| Formula | Space group | System | Method | Remark | Result | observed |
|---|---|---|---|---|---|---|
| Fe2CoPd2Ni intermetallic | P4mm | - | r²SCAN | - | DOS within ~0.2 eV of E_F 0.846 states/eV per atom; spin polarization ratio near the Fermi energy -67.98 %; highest spin moment of any atom 3.205 Bohr magnetons | - |
| Na2CuAsS4 | I-42m | - | HSE06 | - | calculated electronic band gap 1.93 eV | - |
| Y2Zn6Sn | P-3m1 | - | r²SCAN | - | density 6.828 g/cm3; mean distance to the closest neighbouring atom 2.686 Å; a 5.743 Å; lattice constant c 5.864 Å; mean Sn-site bond distance (CN = 6) 2.750 Å | - |
| NbGa intermetallic | Cmmm | - | HSE12 | - | DOS within ~0.2 eV of E_F 0.341 states/eV per atom; mean carrier speed at the Fermi energy 6.834 10⁵ m/s | - |
| CdIn2S4 (cadmium indium sulfide) | I-42m | shear strain of +4.5% between the [001] and [100] directions | PBEsol | doubtful | ⟨ε_∞⟩ 6.369; long-wavelength index of refraction (isotropic average) 2.524 | unstrained CdIn2S4 (Fd-3m): electronic permittivity 6.5, refractive index 2.55 |
| rhombohedral graphite (carbon) | R-3m | external pressure of 1.5 GPa | LDA | - | wavenumber of the lowest-lying optical phonon at the Brillouin zone centre (negative if imaginary) 819.0 cm⁻¹ | - |
| Ni2CuIn4 intermetallic | I4/mmm | - | HSE06 | - | mean atomic volume 17.5 Å³ per atom | - |
| ScTiCu4Al2 intermetallic | P4/mmm | - | HSE06 | - | E_f -0.39 eV atom⁻¹ | - |
| RuPtCuAl intermetallic | F-43m | - | N12 | - | wavenumber of the lowest-lying optical phonon at the Brillouin zone centre (negative if imaginary) 146.8 cm⁻¹ | - |
| ordered Hg0.8Zn0.2S0.4Te0.6 | R3m | in the Cd4ZnS2Te3 lattice | r2SCAN+rVV10 | - | calculated electronic band gap 0.00 eV | - |
| beta-cristobalite SiO2 | I-42d | +2% uniaxial strain along [110] | non-SCC DFTB (tight binding) | - | E(ε) − E(0) 0.860 meV per atom; stress along the uniaxial loading direction (positive for tension) 0.987 GPa | - |
| ordered Hf0.5Zr0.5O2 | I41/a | - | PET-OMAD-S (machine-learned potential) | - | Voigt–Reuss–Hill shear modulus 76.29 GPa; isotropic Young's modulus in the Voigt–Reuss–Hill (VRH) scheme 200.8 GPa; frequency of the highest optical mode at Γ in the computed cell 691.3 cm⁻¹; Poisson's ratio ν_H in the Hill approximation 0.316; longitudinal sound velocity v_l (polycrystalline) 5.809 km/s; transverse wave speed c_T in a polycrystalline solid 3.012 km/s | - |
| Fe3MoAl2 | P3m1 | - | PBEsol | - | DOS within ~0.4 eV of E_F 0.778 states/eV per atom; spin polarization ratio near the Fermi energy -5.34 %; Voigt–Reuss–Hill shear modulus 70.11 GPa; isotropic Young's modulus in the Voigt–Reuss–Hill (VRH) scheme 186.2 GPa; frequency of the highest optical mode at Γ in the computed cell 442.1 cm⁻¹; highest spin moment of any atom 2.108 Bohr magnetons | - |
| BiAlO2S | P4mm | - | SevenNet-l3i5 (machine-learned potential) | - | E_f -1.64 eV atom⁻¹ | - |
| VNO5 | P4/nmm | - | rVV10 | - | stiffness matrix element C13 31.27 GPa; stiffness matrix element C33 65.32 GPa; stiffness matrix element C44 16.45 GPa; Poisson's ratio ν_H in the Hill approximation 0.300 | - |
| HfGeO4 (hafnium germanate) | I41/amd | - | r²SCAN | - | B_0 226 GPa | HfGeO4 (I41/a): bulk modulus 242 GPa (high-pressure angle-dispersive powder X-ray diffraction) |